formula	space group	case	functional	remark	result	observed
ordered MoS1.25Se0.75	P3m1	-	DFT-PBEsol	-	calculated largest Eg near the Fermi energy 0.448 eV; calculated E_LUMO − E_HOMO 0.448 eV	-
stishovite (silica)	-	under -3.6% of biaxial strain in the (001) plane	DFT-PBE	-	calculated largest Eg near the Fermi energy 5.633 eV; calculated E_LUMO − E_HOMO 5.633 eV	unstrained SiO2 (P42/mnm): optical gap 8.75 eV (single crystal, 290 K, optical absorption threshold)
BaO2 (barium peroxide)	Pnma	neutral vacancy on the oxygen sublattice (site 2 of 2), 24-atom cell	DFT-r2SCAN	-	calculated largest Eg near the Fermi energy 3.850 eV; calculated E_LUMO − E_HOMO 3.850 eV	-
MgZnSSe	P3m1	neutral Se vacancy (next to 1 Mg and 3 Zn), 48-atom cell	HSEsol	-	calculated largest Eg near the Fermi energy 1.873 eV; calculated E_LUMO − E_HOMO 1.873 eV	-
wurtzite zinc telluride	-	under +1% of biaxial strain in the (0001) plane	PBEsol+D3(BJ)	-	calculated largest Eg near the Fermi energy 1.000 eV; calculated E_LUMO − E_HOMO 1.000 eV	ZnTe (P63mc): band gap 2.3 eV (nanostructure, micro-photoluminescence of single nanowires at room temperature)
ordered Hf0.5Zr0.5GeO4	I-4	neutral vacancy on the germanium sublattice (site 2 of 2), 24-atom cell	HSE06@PBE	-	calculated largest Eg near the Fermi energy 3.287 eV; calculated E_LUMO − E_HOMO 2.208 eV; total spin magnetic moment of the cell 4 μ_B; maximum site-projected spin moment 0.452 μ_B	-
alpha-alumina	R-3c	neutral native oxygen interstitial, 40-atom cell	DFT-r2SCAN	-	calculated largest Eg near the Fermi energy 5.766 eV; calculated E_LUMO − E_HOMO 5.766 eV	undoped Al2O3 (α, R-3c): band gap 8.8 eV (direct)
corundum-type indium sulfide	-	-	HSE06@PBE	doubtful	calculated largest Eg near the Fermi energy 1.197 eV; calculated E_LUMO − E_HOMO 1.197 eV	In2S3 (I41/amd): band gap 1.96 eV
ZrSSe	C2/m	neutral sulfur on the selenium site, 36-atom cell	r2SCAN+D3(BJ)	-	calculated largest Eg near the Fermi energy 0.937 eV; calculated E_LUMO − E_HOMO 0.937 eV	undoped ZrSSe (alloy, P-3m1): band gap 1.32 eV (optical absorption)
ordered Ge1.5Si1.5N4	Pm	carbon-for-nitrogen substitution (site 1 of 8), 12.5% C	DFT-PBEsol	-	calculated largest Eg near the Fermi energy 1.565 eV; calculated E_LUMO − E_HOMO 0.000 eV	-
defect chalcopyrite HgGa2Te4	I-4	-	DFT-PBEsol	-	calculated largest Eg near the Fermi energy 0.766 eV; calculated E_LUMO − E_HOMO 0.766 eV	-
rock-salt zinc oxide	Fm-3m	antimony-for-zinc substitution, 1 in 27	PBE+D3(BJ)	-	calculated largest Eg near the Fermi energy 0.803 eV; calculated E_LUMO − E_HOMO 0.000 eV	undoped ZnO (phase not stated): band gap 3.2 eV (near room temperature)
Si (silicon)	C2/m	-	DFT-HSE06	-	calculated largest Eg near the Fermi energy 0.903 eV; calculated E_LUMO − E_HOMO 0.903 eV	Si (Fd-3m): band gap 1.11 eV (indirect)
K9Te3H2F	P-3m1	-	DFT-PBEsol	-	calculated largest Eg near the Fermi energy 2.979 eV; calculated E_LUMO − E_HOMO 2.979 eV	-
La2O3 (lanthanum oxide)	P-3m1	neutral native lanthanum interstitial, under -1% of biaxial strain in the (0001) plane, 30-atom cell	DFT-HSE06	-	calculated largest Eg near the Fermi energy 4.121 eV; calculated E_LUMO − E_HOMO 0.000 eV	undoped La2O3 (P-3m1): band gap 5.5 eV
Pb3S2Se	P-1	bromine-for-sulfur substitution (site 3 of 3), 1 in 12	DFT-PBE	-	calculated largest Eg near the Fermi energy 0.431 eV; calculated E_LUMO − E_HOMO 0.000 eV	-
Mg2SnGeO6	R3	neutral Sn vacancy, 40-atom cell	PW91	-	calculated largest Eg near the Fermi energy 2.334 eV; calculated E_LUMO − E_HOMO 0.000 eV	-
rock-salt CaSe	Fm-3m	Cl substituting for Se, 1 in 16	DFT (LDA)	-	calculated largest Eg near the Fermi energy 2.233 eV; calculated E_LUMO − E_HOMO 0.000 eV	undoped CaSe (NaCl type, Fm-3m): band gap 3.85 eV (single crystal, 2 K, indirect, X conduction band to Gamma valence band)
ordered GeS0.5Te0.5	R3m	neutral vacancy on the sulfur sublattice, 28-atom cell	DFT-HSE06	-	calculated largest Eg near the Fermi energy 0.599 eV; calculated E_LUMO − E_HOMO 0.174 eV	-
Mg3CdZn2O6	P3m1	Ni substituting for Zn (site 1 of 2), 1 in 6	RPBE	doubtful: the moment doesn't fit the electron count, so bands are partly filled on this k-mesh	calculated largest Eg near the Fermi energy 0.690 eV; calculated E_LUMO − E_HOMO 0.000 eV	-
cuprite cuprous oxide	-	magnesium-for-copper substitution, 6.25% Mg	DFT-PBE	-	calculated largest Eg near the Fermi energy 0.456 eV; calculated E_LUMO − E_HOMO 0.000 eV	undoped Cu2O (Pn-3m): band gap 2.2 eV (direct)
InGaAl4N6	Cm	neutral interstitial hydrogen atom, 36-atom cell	DFT-PBEsol	-	calculated largest Eg near the Fermi energy 1.931 eV; calculated E_LUMO − E_HOMO 0.000 eV	-
GeSi2N4	P21/m	neutral vacancy on the nitrogen sublattice (site 1 of 4), 28-atom cell	DFT-HSE06	-	calculated largest Eg near the Fermi energy 2.171 eV; calculated E_LUMO − E_HOMO 0.000 eV	-
ordered Sn0.2Si0.8C	P3m1	germanium-for-tin substitution, 1 in 4	DFT-PBEsol	-	calculated largest Eg near the Fermi energy 1.001 eV; calculated E_LUMO − E_HOMO 1.001 eV	-